Calculated properties

When unstrained MnCoSi (Pnma) is measured, the volume is 12.34 Å³/atom (diffraction).
Task: estimate the DFT-r2SCAN result for TiNiSi-type MnCoSi (-1% uniaxial strain along [010]).
Answer: average volume per atom 12.0 Å^3/atom

Q: What does DFT (LDA) give for ordered ZrI2.5Br0.5 (Amm2)?
A: The average volume per atom is 34.1 Å^3/atom.

Q: What does DFT-r2SCAN give for W5TaNi2 (P-4m2)?
A: The average volume per atom is 14.9 Å^3/atom.

In the lab, unstrained C20H16Br2 (P-1) shows a volume of 10.60 Å³/atom (133 K, diffraction).
Task: estimate the HSE06+D3 result for C20H16Br2 (P-1) (-0.8% biaxial strain in the (001) plane).
Answer: average volume per atom 10.5 Å^3/atom

Q: What does rigid-ion Morse (force field) give for Sr4Zr3O10 (I4/mmm)?
A: The average volume per atom is 15.0 Å^3/atom.

Q: What does HSE06+D3 give for Kr (Im-3m) (at 1.5 GPa)?
A: The average volume per atom is 40.6 Å^3/atom.

Task: estimate the Stillinger-Weber (force field) result for ordered Hg0.75Zn0.25S (P-43m) (P-42m order).
Answer: average volume per atom 23.8 Å^3/atom

Task: estimate the DFT-PBEsol result for V5Ta3 (P4/mmm).
Answer: average volume per atom 14.8 Å^3/atom

Q: What does DFT-PBEsol give for Ag2CdGeTe4 (I-42m) (-3% uniaxial strain along [100])?
A: The average volume per atom is 31.1 Å^3/atom.

In the lab, unstrained Ni2Si (Pnma) shows a volume of 10.92 Å³/atom (diffraction).
Task: estimate the DFT-PBEsol result for Ni2Si (Pnma) (+1% uniaxial strain along [010]).
Answer: average volume per atom 10.6 Å^3/atom

Q: What does PET-MAD-S 1.6 (machine-learned potential) give for CaZnGa3 (I-4m2)?
A: The average volume per atom is 19.1 Å^3/atom.

Q: What does rVV10 give for C6Br4O6Ru2 (C2/m) (at 4 GPa)?
A: The average volume per atom is 16.5 Å^3/atom.

Task: estimate the DFT-HSE06 result for Mn2Fe3AlS8 (R-3m).
Answer: average volume per atom 18.9 Å^3/atom

In the lab, unstrained MoO2 (P42/mnm) shows a volume of 11.02 Å³/atom (diffraction).
Q: What does DFT-r2SCAN give for rutile MoO2 (P42/mnm) (-1.5% biaxial strain in the (110) plane)?
A: The average volume per atom is 11.2 Å^3/atom.

Task: estimate the PET-MAD-S 1.6 (machine-learned potential) result for Fr4Mg2Se3O (Cm).
Answer: average volume per atom 36.7 Å^3/atom

In the lab, CdIn2S4 (Fd-3m) shows a volume of 22.48 Å³/atom (diffraction).
Q: What does PET-OMAD-S+D3(BJ) (machine-learned potential) give for CdIn2S4 (R3m)?
A: The average volume per atom is 23.2 Å^3/atom.

Q: What does PET-OMAD-S (machine-learned potential) give for TaV3Cu2 (Pm)?
A: The average volume per atom is 13.2 Å^3/atom.

Q: What does GFN1-xTB (tight binding) give for ordered In0.5Al0.5P (P-4m2) (+2% uniaxial strain along [001])?
A: The average volume per atom is 23.9 Å^3/atom.

Task: estimate the MEAM (force field) result for Fe6Co (R-3m).
Answer: average volume per atom 11.7 Å^3/atom

Q: What does DFT-r2SCAN give for Y8Te3 (R-3m) (at 2 GPa)?
A: The average volume per atom is 31.1 Å^3/atom.

Experimentally, YCo3 (R-3m) has a volume of 14.77 Å³/atom (diffraction).
Q: What does MACE-MPA-0 (machine-learned potential) give for YCo3 (R-3m)?
A: The average volume per atom is 14.6 Å^3/atom.

Task: estimate the rigid-ion Morse (force field) result for Ba3NiO4 (R-3c).
Answer: average volume per atom 18.9 Å^3/atom

Task: estimate the MACE-MPA-0 (machine-learned potential) result for Pt6Mn5Cu (C2/m) (remark: not the ground state).
Answer: average volume per atom 15.0 Å^3/atom

Task: estimate the DFT (LDA) result for MgCr5O8 (F-43m).
Answer: average volume per atom 10.1 Å^3/atom

Q: What does DFT-r2SCAN give for ordered Mg0.25Hg0.75Se0.75Te0.25 (P3m1)?
A: The average volume per atom is 30.3 Å^3/atom.

Task: estimate the DFT-PBEsol result for Ir2BC (P-6m2).
Answer: average volume per atom 10.6 Å^3/atom

Q: What does DFT-PBEsol give for KHgNO3Cl2 (P6_3/mmc)?
A: The average volume per atom is 20.1 Å^3/atom.

Task: estimate the DFT-PBEsol result for GdAsO4 (I4_1/a).
Answer: average volume per atom 11.9 Å^3/atom

Experiment gives Cu3N (Pm-3m) a volume of 13.87 Å³/atom (diffraction).
Q: What does DFT-r2SCAN give for Cu3N (Pm-3m)?
A: The average volume per atom is 13.6 Å^3/atom.

Task: estimate the PET-MAD-S 1.6 (machine-learned potential) result for Sc3S4 (Cmmm).
Answer: average volume per atom 20.1 Å^3/atom

Task: estimate the PBEsol+D3 result for Hg5ZnS3Se3 (P3m1).
Answer: average volume per atom 24.9 Å^3/atom

In experiments on Ba3SnO (Pm-3m), the volume is 32.34 Å³/atom (diffraction).
Task: estimate the PBE0-1/3 result for antiperovskite Ba3SnO.
Answer: average volume per atom 32.7 Å^3/atom